HSE06+D3 run on zinc-blende GaN (space group F-43m, no. 216) finished: volume = 11.1 Å³ per atom [lab value: GaN (P63mc): volume = 11.52 Å³/atom (diffraction)]
r2SCAN, at 300 K with vibrations run on hexagonal Fe2P finished: volume = 11.1 Å³ per atom [lab value: volume = 11.46 Å³/atom (diffraction)]
revPBE run on half-Heusler TiNiSn finished: volume = 17.9 Å³ per atom [lab value: volume = 17.47 Å³/atom (diffraction)]
DFT-LDA run on Sr2Bi2O5 (space group Pnma) finished: volume = 17.7 Å³ per atom
SCAN run on A15 Nb3Sn (space group Pm-3n) finished: volume = 18.5 Å³ per atom [lab value: volume = 18.33 Å³/atom (diffraction)]
MS2 run on LiBO2 (space group P21/c) finished: volume = 9.2 Å³ per atom [lab value: volume = 9.26 Å³/atom (diffraction)]
DFT-LDA run on ZrGeTe4 (space group Cmc2_1, no. 36) finished: volume = 27.7 Å³ per atom [lab value: volume = 29.04 Å³/atom (150 K, diffraction)]
HSEsol run on ZrSeS (space group P3m1, no. 156) finished: volume = 24.2 Å³ per atom
revPBE+D3 run on hcp Re (space group P63/mmc) finished: volume = 14.5 Å³ per atom [lab value: volume = 14.71 Å³/atom (diffraction)]
r2SCAN+D3 run on Mn2ZnAs2 (space group P-3m1, no. 164) (remark: D3 may have made this false) finished: volume = 19.4 Å³ per atom [lab value: volume = 19.13 Å³/atom (diffraction)]
r2SCAN+U, at 300 K with vibrations run on Mn2Al3Si3O11(OH)3 (space group P2_1/m, no. 11) finished: volume = 9.2 Å³ per atom [lab value: volume = 9.33 Å³/atom (diffraction)]
PET-OMat (a learned potential that was trained on PBE), at its own relaxed structure and not DFT's run on Heusler Ru2MnSi finished: volume = 12.9 Å³ per atom
revPBE+D3 run on scheelite-type ZrGeO4 finished: volume = 10.6 Å³ per atom [lab value: volume = 10.41 Å³/atom (diffraction)]
revPBE+D3 run on uraninite (UO2) finished: volume = 13.1 Å³ per atom [lab value: volume = 13.63 Å³/atom (diffraction)]
r2SCAN, at 300 K with vibrations run on triclinic CuWO4 (space group P-1, no. 2) finished: volume = 11.2 Å³ per atom [lab value: volume = 11.02 Å³/atom (diffraction)]
BLYP run on Cu3N (space group Pm-3m, no. 221) finished: volume = 14.7 Å³ per atom [lab value: volume = 13.87 Å³/atom (diffraction)]
SCAN run on monoclinic Ga2S3 (space group Cc) finished: volume = 21.8 Å³ per atom [lab value: volume = 21.34 Å³/atom (294 K, diffraction)]
PBE+U run on γ′-Fe4N (space group Pm-3m, no. 221) finished: volume = 12.5 Å³ per atom [lab value: Fe4N (P-43m): volume = 10.89 Å³/atom (diffraction)]
HSE06+D3 run on Ba2V4Te3O18 (space group C2/c, no. 15) finished: volume = 14.6 Å³ per atom [lab value: volume = 15.09 Å³/atom (293 K, diffraction)]
HSEsol run on sulvanite Cu3NbSe4 (space group P-43m) finished: volume = 22.4 Å³ per atom
B3LYP run on SmAlO3 (space group Pnma, no. 62) finished: volume = 10.7 Å³ per atom [lab value: volume = 10.46 Å³/atom (diffraction)]
vdW-DF-cx run on CaMg2Bi2 (space group P-3m1, no. 164) finished: volume = 29.7 Å³ per atom [lab value: volume = 29.76 Å³/atom (diffraction)]
HSE06+D3 run on cristobalite-type BPO4 (space group I-4, no. 82) finished: volume = 10.3 Å³ per atom [lab value: volume = 10.38 Å³/atom (diffraction)]
hybrid DFT (HSE06) run on α-WCl6 finished: volume = 34.9 Å³ per atom [lab value: volume = 25.50 Å³/atom (diffraction)]